Simulation summary

LDA predicts that Sr<sub>2</sub>CdZnO<sub>2</sub>S<sub>2</sub> (space group P3m1, #156) has a volume of 19.4 Å³ per atom. PET-OMat-S (machine-learned potential) predicts that MnPt<sub>6</sub>In intermetallic (space group P4/mmm, #123) has a volume of 15.8 Å³ per atom. PET-OMat-S (machine-learned potential) gives TiNi3 (space group P63/mmc) a volume of 11.7 Å³ per atom. MACE-MPA-0 (machine-learned potential) gives LaZrCo2Ge2 (space group P-3m1) a volume of 18.6 Å³ per atom. HSE06 gives Sc<sub>4</sub>Ag<sub>2</sub>CuAl intermetallic (space group R-3m, #166) a volume of 19.4 Å³ per atom. PBEsol predicts that NiAg<sub>2</sub>CuIn<sub>2</sub> intermetallic (space group P3m1, #156) (-4.5% (0001) biaxial strain) has a volume of 15.5 Å³ per atom. rigid-ion Morse (force field) gives Ca2CoO3 (space group C2/m) (remark: not the ground state) a volume of 12.4 Å³ per atom. Measurements on Ca2CoO3 (Cm) find a volume of 19.71 Å³/atom (diffraction). r2SCAN predicts that the silver tin antimonide AgSn<sub>2</sub>Sb (space group P2/m, #10) (P2/m configuration, 67% heteroatomic pairs) has a volume of 26.5 Å³ per atom. optB88-vdW gives ZnPbSn4N2 (space group P-6m2) a volume of 22.6 Å³ per atom. PBEsol predicts that MoRuIrO6 (space group P3m1) (-2.4% biaxial strain in the (0001) plane) has a volume of 9.4 Å³ per atom. PET-OMAD-S (machine-learned potential) gives In<sub>3</sub>AsSb<sub>2</sub> (space group P-3m1, #164) (+0.8% strain applied along the [0001] axis) a volume of 25.8 Å³ per atom. SG4 predicts that the zirconium tungsten ruthenium silicide Zr<sub>2</sub>WRu<sub>3</sub>Si<sub>3</sub> (space group Amm2, #38) has a volume of 14.9 Å³ per atom. PET-OMat-S (machine-learned potential) gives Cr<sub>6</sub>In<sub>6</sub>P<sub>2</sub>N (space group C2/m, #12) a volume of 17.4 Å³ per atom. PBEsol predicts that Co<sub>2</sub>PtAl<sub>3</sub> intermetallic (space group Cmmm, #65) has a volume of 12.3 Å³ per atom. PET-OMat-S (machine-learned potential) gives LaZn<sub>2</sub>In intermetallic (space group Fm-3m, #225) a volume of 22.7 Å³ per atom. PBEsol predicts that Ag2CdSnSe2Te2 (space group Ama2) has a volume of 30.1 Å³ per atom. HSE06 predicts that Hf<sub>2</sub>GeAs<sub>3</sub> (space group P-4m2, #115) has a volume of 18.5 Å³ per atom. PET-OMat-S (machine-learned potential) predicts that the barium nickel oxide BaNi<sub>2</sub>O<sub>3</sub> (space group Cmmm, #65) (remark: doubtful: it relaxed to a cell whose proportions differ from the given one's by over 8%) has a volume of 15.2 Å³ per atom. PBEsol predicts that ScMn<sub>2</sub>Al<sub>5</sub> intermetallic (space group I4/mmm, #139) (+0.8% (001) biaxial strain) has a volume of 15.0 Å³ per atom. PET-OMAD-S (machine-learned potential) gives V2MoO8 (space group Cmm2) (-1% biaxial strain in the (010) plane) a volume of 12.8 Å³ per atom. As measured, unstrained V2MoO8 (Cmm2) has a volume of 13.18 Å³/atom (diffraction). SevenNet-0 (machine-learned potential) gives SrPd<sub>5</sub>Ga<sub>2</sub> intermetallic (space group Immm, #71) (+1.2% (100) biaxial strain) a volume of 18.5 Å³ per atom. HSE06 predicts that the magnesium manganese selenide MgMn<sub>5</sub>Se<sub>6</sub> (space group P-62m, #189) has a volume of 24.7 Å³ per atom. HSE06 predicts that rock salt AlN (+1.5% strain applied along the [001] axis) has a volume of 8.2 Å³ per atom. In experiments on unstrained AlN (P63mc), the volume is 10.43 Å³/atom (diffraction). HSE06 gives SrB<sub>2</sub>PbO<sub>6</sub> (space group R-3, #148) (+1.5% (0001) biaxial strain) a volume of 12.8 Å³ per atom.